Formula & Space group & Case & Functional & Remark & Average volume per atom [A^3/atom] & measured \\
\hline
ScBiO3 & C2/m & - & r2SCAN+D3(BJ) & - & 14.1 & ScBiO3 (C2): volume = 13.73 Å³/atom (diffraction) \\
MgInAlSe4 & I-4 & (110) in-plane biaxial strain of +1.5% & PET-MAD-S 1.6 (machine-learned potential) & - & 28.0 & - \\
Ag8Ge & I4/mmm & - & DFT-HSE06 & - & 17.7 & - \\
Li3Ga & Fm-3m & at 3 GPa & DFT-PBEsol & - & 14.2 & - \\
CdHg3ZnSe5 & R3m & - & AM05 & - & 27.8 & - \\
CdSiF6 & R-3 & - & r2SCAN+D3(BJ)-ATM & - & 12.0 & - \\
YRhTe & F-43m & - & WC & - & 22.4 & - \\
TiNb4 & R-3m & - & r2SCAN+SOC & - & 17.8 & - \\
AgCd2InS4 & I-42m & (001) in-plane biaxial strain of -1.5% & DFT-r2SCAN & - & 24.8 & - \\
SrCaNCl & R-3m & - & DFT-PBEsol & - & 20.3 & - \\
Ag2GaAlO4 & P-3m1 & - & DFT-PBEsol & - & 11.4 & - \\
MgCdPd3Si & R3m & uniaxially strained by -0.8% along [1-100] & DFT-HSE06 & - & 16.2 & - \\
YAgS2 & P-3m1 & - & DFT-HSE06 & - & 21.7 & - \\
Ca2AuMg & P4/mmm & - & HISS+SOC & - & 26.9 & - \\
Hf4BN3 & Pm-3m & - & LAK & - & 12.3 & - \\
BaMgAsBr & P4/nmm & - & optB88-vdW & - & 29.6 & - \\
Ta3In & P6_3/mmc & - & PET-OMAD-S (machine-learned potential) & - & 18.3 & - \\
Zr3AgZn2 & P4/mmm & +0.8% biaxial strain in the (001) plane & PET-MAD-S 1.6 (machine-learned potential) & - & 18.9 & - \\
alpha-tin & - & (001) in-plane biaxial strain of +4.5% & r2SCAN+D3(BJ) & - & 36.4 & unstrained Sn (Fd-3m): volume = 34.19 Å³/atom (diffraction) \\
HfSn2S6 & R-3 & - & optB86b-vdW & - & 23.0 & - \\
Al2In2PAs3 & C2/m & (001) in-plane biaxial strain of +2.4% & DFT-PBEsol & - & 20.3 & - \\
In7NP6 & I-4m2 & - & DFT-r2SCAN & - & 24.0 & - \\
SnGeO4 & I-4m2 & - & DFT-PBEsol & - & 12.1 & - \\
Sr2AuP & R3m & - & DFT-PBEsol & - & 30.4 & - \\
Ba2Sc2O5 & P4/mmm & 6 GPa & DFT (LDA) & - & 14.3 & - \\
TiNb2CN2 & Cm & - & HSEsol & - & 10.4 & - \\
Pt5Cu & P4/mmm & - & DFT-PBEsol & - & 14.4 & - \\
yttria & C2/m & - & PET-OMat-S (machine-learned potential) & - & 13.7 & Y2O3 (Ia-3): volume = 15.07 Å³/atom (298 K, diffraction) \\
Ga2Te3 & Imm2 & - & DFT-PBEsol & - & 30.6 & - \\
Co5In & P-62m & - & DFT-HSE06 & doubtful & 13.4 & - \\
CaNi2Zn2 & I4/mmm & - & DFT-HSE06 & - & 16.6 & - \\
BeCdO2 & I-42d & 3 GPa & DFT-PBEsol & - & 10.2 & - \\